Computed values

At the SCAN level, TaNbAsP [Imm2] (-1.2% biaxial strain in the (010) plane) shows a volume per atom of 16.2 Å^3/atom.

At the GW (G0W0@PBE) level, Al2PAs [P-4m2] shows a computed band gap of 2.09 eV.

At the DFT-LDA level, In2Sc3N5 [I4/mmm, tetragonal] shows a computed E_g (direct) of 0.293 eV.

According to optB88-vdW, ReMoS2Se2 [R3m, rhombohedral] has an E_form of -0.57 eV atom⁻¹.

According to DFT (PBEsol), TiTa5C6 [C2/m, monoclinic] has a unit cell dimension a of 13.62 Å, a unit-cell edge length b of 3.129 Å, a cell length c of 6.256 Å, a density of 13.11 g/cm^3, a mean distance to the closest neighbouring atom of 2.193 Å and an interaxial angle β in the conventional cell of 103.3 °.

At the PET-OMAD-S (machine-learned potential) level, Mg5LaY4 [P4/mmm] shows an E_form of -0.11 eV atom⁻¹.

According to DFT (PBEsol), α-Ga4GeO8 (-2% biaxial strain in the (010) plane) has an electron band mass of 0.27 m_e.

According to hybrid DFT (HSE06), SnSiO4 [Cmmm, orthorhombic] (+3% biaxial strain in the (010) plane) has a computed E_g (direct) of 2.871 eV.

According to DFT (PBEsol), Ga3PtPr [I-4m2, tetragonal] has a DOS near E_F (about ±0.2 eV) of 1.856 states/eV per atom, a degree of spin polarisation around E_F of 73.72 % and a maximum local spin moment of 2.061 μB.

At the GFN1-xTB (tight binding) level, zincblende BP shows a Hill-averaged shear modulus G_H of 135.0 GPa, a Hill-averaged Young's modulus of 317.3 GPa, a c11 of 304.5 GPa, a c12 of 92.02 GPa and a c44 of 158.4 GPa. As measured, it has a shear modulus of 136 GPa, a Young's modulus of 324 GPa, a C11 of 315 GPa (293 K), a C12 of 100 GPa (zincblende, 298 K, Brillouin scattering) and a C44 of 160 GPa (293 K).

At the PBE+D3(BJ) level, Al4SeS3 [P3m1, trigonal] shows a density of 2.654 g/cm^3, a mean distance to the closest neighbouring atom of 2.346 Å, a unit cell dimension a of 3.589 Å, a cell length c of 15.88 Å and a mean distance d_avg of the 4 nearest atoms from the Al site of 2.402 Å.

At the DFT-LDA level, PbSnSeTe [R3m] (remark: doubtful: it includes the strain energy of another functional's geometry) shows an E_form of -0.35 eV atom⁻¹.

According to SevenNet-l3i5 (machine-learned potential), BiLiO3 [R-3, rhombohedral] has a Hill-averaged shear modulus G_H of 16.70 GPa, a Hill-averaged Young's modulus of 46.06 GPa, a c11 of 154.6 GPa, a c12 of 73.19 GPa, a c13 of 22.60 GPa and a c33 of 78.44 GPa.

At the PET-OMat-S (machine-learned potential) level, Zr2MoN3 [P-3m1, trigonal] (remark: without LO-TO splitting) shows a highest Γ-point phonon frequency of 521 1/cm.

At the MACE-MPA-0 (machine-learned potential) level, cubic perovskite TiBaO3 (-4.5% biaxial strain in the (001) plane, other dimensions held) shows a lowest zone-center optical phonon frequency (negative if imaginary) of -171.0 1/cm.

According to MACE-MPA-0 (machine-learned potential), TaAlBa2O6 [Fm-3m, cubic] has a K_0 of 160 GPa.

According to BLYP, Sr2YTaF12 [C222] (remark: doubtful) has an electron band mass of 8.62 m_e.

According to DFT (r2SCAN), Ti2ScKO6 [Amm2, orthorhombic] (remark: doubtful) has an electron band mass of 2.12 m_e.

At the DFT (r2SCAN) level, Al3Pt2 [P-3m1, trigonal] shows a volume per atom of 15.9 Å^3/atom.

At the SevenNet-0 (machine-learned potential) level, ZnHgCdS3 [P3m1, trigonal] (-2.4% biaxial strain in the (0001) plane) shows a lowest zone-center optical phonon frequency (negative if imaginary) of 29.91 1/cm.

According to DFT (PBE), GeSiCSn [P3m1, trigonal] has a unit cell dimension a of 3.767 Å, a cell length c of 12.40 Å, a density of 5.043 g/cm^3, a mean distance to the closest neighbouring atom of 2.196 Å, a shortest center-to-vertex distance in the C coordination polyhedron of 1.899 Å and a maximum first-shell C–neighbour separation r_max of 2.283 Å.

At the PBEsol+D3(BJ) level, a freestanding sheet of In2Te3 (+1% biaxial strain in its plane) shows a DOS near E_F (about ±0.2 eV) of 0.390 states/eV per atom.

According to SevenNet-0 (machine-learned potential), TaBiSr2O6 [P4/mmm, tetragonal] (remark: without LO-TO splitting) has a highest Γ-point phonon frequency of 730 1/cm.

According to DFT-LDA, CrN [I4/mmm, tetragonal] has a maximum local spin moment of 1.920 μB. Experiment gives CrN (phase not stated) an ordered moment of 2.4 μB (for Cr, 77 K).

According to DFT (PBEsol), In2AsSb [P-4m2, tetragonal] (+2% biaxial strain in the (001) plane) has an average in-plane normal stress (+ tensile, − compressive) of 1.144 GPa.

According to DFT (PBEsol), LiSbS2 [Pmmm, orthorhombic] (at 2 GPa) has a unit cell dimension a of 3.411 Å, a unit-cell edge length b of 3.552 Å, a cell length c of 6.944 Å, a density of 3.806 g/cm^3, a mean distance to the closest neighbouring atom of 2.410 Å and a shortest center-to-vertex distance in the Li coordination polyhedron of 2.361 Å.

According to DFT-LDA, SrPd2As2 [I4/mmm] has a DOS near E_F (about ±0.2 eV) of 0.369 states/eV per atom.

According to DFT (PBE), a freestanding sheet of MgI2 (+0.8% uniaxial strain in its plane, at right angles to a shortest lattice vector) has a computed E_g (direct) of 4.109 eV.

According to DFT (PBE), rammelsbergite (NiAs2) [Pnnm, orthorhombic] has a volume per atom of 16.9 Å^3/atom. In experiments on it, the volume is 16.29 Å³/atom (diffraction).

At the DFT (PBEsol) level, NiWO4 [P2/c] (remark: not the ground state) shows a volume per atom of 10.4 Å^3/atom. In experiments on it, the volume is 10.65 Å³/atom (diffraction).

According to SevenNet-0+D3(BJ) (machine-learned potential), MnMgS2 [P-4m2, tetragonal] has a K_0 of 59 GPa.

According to SCAN, TaBi2SbO8 [Pmmm, orthorhombic] (remark: doubtful: it includes the strain energy of another functional's geometry) has an energy difference ΔE with respect to the Immm ordered configuration of -19.11 meV per atom.